CaGaNi2 in #194 was studied in HSE06, where its ΔEf equals -0.38 eV atom⁻¹.

GaIn3N7Sc3 in #160 ((0001) in-plane biaxial strain of -1%) was studied in PET-OMat-S (machine-learned potential), where its elastic strain energy equals 3.191 meV/atom and its mean biaxial stress (tension positive) equals -4.354 GPa.

Ba2LaRuO6 in P-1 (+1% biaxial strain in the (100) plane, other dimensions held) was studied in vdW-DF-C09 (remark: not the ground state), where its largest single-site spin moment (m_max) equals 1.872 μ_B. Experiment gives unstrained Ba2LaRuO6 (P-1) an ordered moment of 1.96 μB (powder, for Ru, neutron diffraction).

K2O6TaZr in #225 was studied in HSE06, where its lowest optical phonon frequency at Γ (imaginary shown as negative) equals 158.9 cm-1.

Within MS1, Ca2O3Sc in #71 is found to have a near-Fermi-level density of states (DOS, window half-width ≈ 0.2 eV) of 0.283 states/eV per atom.

AlCu in #10 was studied in HSEsol, where its mean atomic volume equals 13.1 Å³ per atom. When AlCu (C2/m) is measured, the volume is 14.03 Å³/atom (diffraction).

Within GGA-PBEsol, Br5Cs2STa in #107 is found to have a calculated direct gap Eg,dir of 1.790 eV.

potassium dititanate in #12 was studied in r2SCAN+D3(BJ), where its mean atomic volume equals 15.3 Å³ per atom.

AlCuNiSc in #216 was studied in MACE-MPA-0 (machine-learned potential), where its lowest optical phonon frequency at Γ (imaginary shown as negative) equals 109.6 cm-1.

ordered Mg0.4Zn0.6S0.6Te0.4 in #160 (under uniaxial strain of +2% in the [1-100] direction) was studied in AM05, where its elastic strain energy equals 1.843 meV/atom and its uniaxial stress (tension positive) equals 1.186 GPa.

Within r²SCAN, Ge2Pd3Ru3Si in #174 is found to have a D_calc of 10.07 g cm⁻³, an average nearest-neighbor distance of 2.452 Å, a cell parameter a of 6.338 Å, a cell parameter along the c axis of 3.771 Å and a mean Ru-site bond distance (CN = 12) of 2.744 Å.

Bi2O7Sr2 in #74 was studied in HSE06, where its calculated direct gap Eg,dir equals 1.926 eV.

Within r²SCAN, Ti4C3 in Cmmm is found to have an electron-phonon coupling parameter of 0.323 and a mean free path le of conduction electrons at 300 K of 6.907 nm.

Within LDA, Rh3Ta in #194 is found to have a near-Fermi-level density of states (DOS, window half-width ≈ 0.2 eV) of 0.662 states/eV per atom.

Within HLE16, YSF in P-6m2 is found to have a calculated direct gap Eg,dir of 2.387 eV.

AlNi6Zr in #123 ((110) in-plane biaxial strain of +1.5%) was studied in EAM (force field), where its mean atomic volume equals 12.7 Å³ per atom.

Rh3SbZn2 in #164 (under uniaxial strain of +3% in the [11-20] direction) was studied in GGA-PBEsol (remark: doubtful), where its elastic strain energy equals 6.927 meV/atom.

Within r2SCAN+D4, LaSeCl in Pnma is found to have a calculated bandgap energy of 1.69 eV.

Cr3Fe3Ir2N2 in #69 was studied in PET-OMat-S (machine-learned potential), where its B0 equals 146 GPa.

In3As2N in I-4m2 was studied in PET-OMAD-S (machine-learned potential), where its mean atomic volume equals 23.3 Å³ per atom.

Ag5P2PtY2 in #42 was studied in GGA-PBEsol, where its polycrystalline P-wave velocity equals 4.203 km/s, its S-wave velocity of the polycrystalline material equals 2.052 km/s and its ΘD (elastic) equals 258.9 K.

Within SevenNet-0 (machine-learned potential), SrSiNb2O8 in C2/m is found to have a lowest optical phonon frequency at Γ (imaginary shown as negative) of 70.47 cm-1.

Within r²SCAN, Br3CdCl3RbSb in #1 (under uniaxial strain of +1.6% in the [100] direction) is found to have a lowest optical phonon frequency at Γ (imaginary shown as negative) of 23.95 cm-1, a direction-averaged optical dielectric constant of 3.239 and a static refractive index n(0) averaged over directions of 1.800.

Within HSE06, ordered In0.25Ga0.75P0.5Sb0.5 in #38 is found to have a calculated direct gap Eg,dir of 0.341 eV, a harmonic mean of the directional hole effective masses of 0.110 m_e, a GH of 37.94 GPa, a VRH-averaged elastic modulus E of 94.72 GPa, a ν (Hill average) of 0.248 and a theoretical Vickers hardness (Hv, empirical model) of 5.729 GPa.

Within HSE06+D3, copper(I) dicyanamide in #63 (under biaxial strain of +2% in the (010) plane, other dimensions fixed) is found to have an average nearest-neighbor distance of 1.291 Å, a minimum first-shell distance around Cu of 1.811 Å and a maximum first-shell bond length around copper of 1.811 Å.

Within WC, GeOTi2 in #160 is found to have a mean atomic volume of 12.6 Å³ per atom.

Within HISS, Mg2Pd2Y in #139 is found to have a calculated bandgap energy of 0.00 eV.

ordered In0.5Ga0.5P0.25As0.75 in #156 (under 4 GPa) was studied in GGA-PBEsol, where its mean atomic volume equals 23.4 Å³ per atom.

Within PET-OMat-S (machine-learned potential), NiRu2Sc3 in #65 is found to have a mean atomic volume of 16.3 Å³ per atom.

Within GGA-PBEsol, Cd2Na2SnTe4 in #12 (remark: without LO-TO splitting) is found to have an ω_max(Γ) of 163 cm-1.

TaTiW2 in #10 was studied in r2SCAN+SOC, where its ΔEf equals -0.02 eV atom⁻¹.

Within MACE-MPA-0 (machine-learned potential), ordered Na0.5Li0.5BeP in #164 (remark: without LO-TO splitting) is found to have an ω_max(Γ) of 614 cm-1.